Crystal	Symmetry	System	Method	Volume [Å³/atom]	measured
D022 niobium trialuminide	-	-	LDA	15.3	-
hcp rhenium	P63/mmc, No. 194	5 GPa	PBEsol	14.4	Re (P63/mmc) at ambient pressure: volume = 14.71 Å³/atom (diffraction)